Q: What does DFT-PBE give for magnesium metatitanate (MgTiO$_3$) (space group #12) (+3% equibiaxial strain in (001))?
A: The mean electron mass is 4.21 electron masses.

Q: What does DFT-PBEsol give for NaNbO$_2$S (space group #123) (15 GPa)?
A: The mean electron mass is 0.21 electron masses.

Task: estimate the DFT-PBE result for MgHg$_3$Ge$_2$Se$_8$ (space group #5) (+1.6% equibiaxial strain in (001)).
Answer: mean electron mass 0.09 electron masses

Task: estimate the rev-vdW-DF2 result for gallium(III) nitride (GaN) (space group #194).
Answer: mean electron mass 0.20 electron masses
As measured, GaN (P63mc) has an electron mass of 0.22 m_e (300 K, experimental literature value).

Task: estimate the TASK result for MgZnSSe (space group #156) ((0001) in-plane biaxial strain of +3%, no out-of-plane cell relaxation).
Answer: mean electron mass 0.25 electron masses

Q: What does DFT-r2SCAN give for a 2D form of GeSnS$_2$Se$_2$ (uniaxial strain of -1.2% parallel to the shortest primitive vector)?
A: The mean electron mass is 0.38 electron masses.

Task: estimate the DFT-PBE result for Li8GeO6 (space group P63cm) (+1% uniaxial strain along [1-100]).
Answer: mean electron mass 0.62 electron masses

Q: What does DFT-PBEsol give for β-Zn2V2O7 (space group C2/m) (-3.6% uniaxial strain along [100], other dimensions held)?
A: The mean electron mass is 1.39 electron masses.

Q: What does DFT-PBEsol give for Rb$_2$K$_3$Cl$_5$ (space group #12) (-1.2% equibiaxial strain in (010))?
A: The mean electron mass is 0.37 electron masses.

Q: What does DFT-PBEsol give for nickel tantalate (NiTa$_2$O$_6$) (space group #2) (-2% equibiaxial strain in (001)) (remark: doubtful)?
A: The mean electron mass is 3.08 electron masses.

Q: What does DFT-r2SCAN give for Sc2GaAlO6 (space group P-6m2) (-1.2% biaxial strain in the (0001) plane)?
A: The mean electron mass is 0.59 electron masses.

Task: estimate the DFT-PBE result for AlN (space group F-43m).
Answer: mean electron mass 0.37 electron masses

Task: estimate the DFT-r2SCAN result for SrAl$_2$HfO$_6$ (space group #155) (4 GPa).
Answer: mean electron mass 0.76 electron masses

Task: estimate the GFN1-xTB (tight binding) result for SnSi$_5$Ge$_6$ (space group #5) (under uniaxial strain of +1% in the [010] direction) (remark: doubtful).
Answer: mean electron mass 0.30 electron masses

Q: What does DFT-PBEsol give for CdZnS$_2$ (space group #8) (uniaxially strained by +1% along [001], zero transverse strain)?
A: The mean electron mass is 0.14 electron masses.

Task: estimate the r2SCAN+rVV10 result for pre-perovskite PTO.
Answer: mean electron mass 1.11 electron masses

Q: What does DFT-r2SCAN give for Al$_3$B$_5$N$_8$ (space group #8) (under uniaxial strain of +1% in the [100] direction)?
A: The mean electron mass is 0.40 electron masses.

Q: What does DFT-PBE give for W$_3$MoO$_{12}$ (space group #25) (remark: doubtful)?
A: The mean electron mass is 0.24 electron masses.

Q: What does DFT-PBEsol give for CdMgS$_2$ (space group #156)?
A: The mean electron mass is 0.19 electron masses.

Task: estimate the AM05 result for Sn$_2$Ge$_2$SeTe$_3$ (space group #8) (under uniaxial strain of +1.6% in the [001] direction).
Answer: mean electron mass 0.15 electron masses

Task: estimate the DFT-PBEsol result for HfZrS$_4$ (space group #7).
Answer: mean electron mass 0.61 electron masses

Q: What does DFT-PBE give for Zr$_2$HfGeSi$_2$N$_8$ (space group #8)?
A: The mean electron mass is 0.42 electron masses.

Task: estimate the DFT-r2SCAN result for Na$_2$AgBi$_3$S$_6$ (space group #12) (+0.5% equibiaxial strain in (001)).
Answer: mean electron mass 0.26 electron masses

Q: What does LDA (VWN) give for MgAl$_2$SiO$_6$ (space group #164) (-3% equibiaxial strain in (0001))?
A: The mean electron mass is 0.48 electron masses.

Task: estimate the DFT-PBE result for YSc3Al2N6 (space group Cm) (-1.5% uniaxial strain along [001], other dimensions held).
Answer: mean electron mass 0.29 electron masses

Q: What does DFT-r2SCAN give for Cd$_5$HgTe$_6$ (space group #156)?
A: The mean electron mass is 0.06 electron masses.

Task: estimate the DFT-PBE result for TlGaSeTe (space group #69) (under uniaxial strain of -1% in the [100] direction).
Answer: mean electron mass 0.43 electron masses

Q: What does r2SCAN+D4 give for MgZnCl4 (space group C2/m) (+1.6% biaxial strain in the (100) plane)?
A: The mean electron mass is 0.49 electron masses.

Q: What does DFT-PBEsol give for Ba$_3$GeSe$_4$ (space group #123)?
A: The mean electron mass is 0.22 electron masses.

Q: What does DFT-PBEsol give for Cd$_3$MgS$_3$Se (space group #156)?
A: The mean electron mass is 0.14 electron masses.

Q: What does DFT (LDA) give for arsenic(III) iodide (AsI$_3$) (space group #148) (4 GPa)?
A: The mean electron mass is 0.27 electron masses.

Q: What does DFT-r2SCAN give for MgZnO$_2$ (space group #160) (-1.2% equibiaxial strain in (0001))?
A: The mean electron mass is 0.28 electron masses.